DFT results

Formula & Space group & System & Theory & Result & measured \\
\hline
Cd4Mg2STe5 & P3m1 & - & GGA-PBEsol & cell volume per atom 32.1 Å3/atom & - \\
LaCo2B2 & I4/mmm & -3% biaxial strain in the (001) plane, other dimensions held & HSE & density of electronic states g(E) within roughly 0.2 eV on either side of the Fermi level 0.311 states/eV per atom; elastic strain energy 31.70 meV/atom; ⟨σ∥⟩ (tension positive) -13.78 GPa & - \\
CdI2-type tin(IV) selenide & - & under +3.38% shear between [11-20] and [0001] & SCAN0 & calculated minimum vertical band gap 2.786 eV & unstrained SnSe2 (CdI2 type, P-3m1): smallest direct gap = 1.62 eV (single crystal, 300 K, forbidden direct transitions, optical absorption edge) \\
Ge3C & P3m1 & -2.4% biaxial strain in the (10-10) plane & TASK & density of electronic states g(E) within roughly 0.2 eV on either side of the Fermi level 0.095 states/eV per atom & - \\
LaPdHgGa2 & I-4m2 & - & BEEF-vdW & heat of formation -0.50 eV per atom & - \\
K2ThIBr5 & Cm & - & PET-OMat-S+D3(BJ) (machine-learned potential) & cell volume per atom 40.9 Å3/atom & - \\
ScBr2Cl & P1 & - & HSE06+D3(BJ) & calculated E_gap 4.26 eV & - \\
Hf2InN & R3m & - & r²SCAN & intrinsic resistivity at 300 K 24.2 μΩ-cm & - \\
orthorhombic lead(II) bromide & - & under 4 GPa pressure & PET-OMAD-S (machine-learned potential) & Hill-averaged shear modulus GH 12.63 GPa; Young's modulus (Voigt–Reuss–Hill average) 34.83 GPa; VRH Poisson's ratio 0.379; longitudinal wave velocity of the polycrystalline aggregate 2.910 km/s; polycrystalline transverse sound velocity 1.284 km/s; θD^el 144.7 K & - \\
Ba4Au & Pm-3m & - & HSE & heat of formation -0.32 eV per atom & - \\
KTlH2Cl4 & I422 & - & LDA & heat of formation -1.19 eV per atom & - \\
Tl2ThSnS4 & P2/m & - & r²SCAN & heat of formation -1.15 eV per atom & - \\
BaMg5P4 & P-3m1 & uniaxially strained by +0.75% along [1-100] & GGA-PBEsol & elastic strain energy 0.270 meV/atom; uniaxial stress σ (positive in tension) 0.526 GPa & - \\
beta-cristobalite-type germania & I-42d & +3% (001) biaxial strain & GW (G₀W₀@r2SCAN) & calculated minimum vertical band gap 7.110 eV & unstrained GeO2 (rutile, P42/mnm): band gap = 4.68 eV (10 K, optical absorption) \\
AgScMnCl6 & P312 & - & PBEsol+SOC & magnetization M 0.56 μ_B/atom & - \\
AgBSSe & I212121 & - & r²SCAN & mass per unit volume 5.437 g/cc; average nearest-neighbor distance ⟨dNN⟩ 2.141 Å; length of lattice vector a 5.450 Å; b lattice parameter 5.849 Å; unit cell dimension c 8.803 Å; mean Ag–neighbor distance (4 nearest neighbors) 2.619 Å & - \\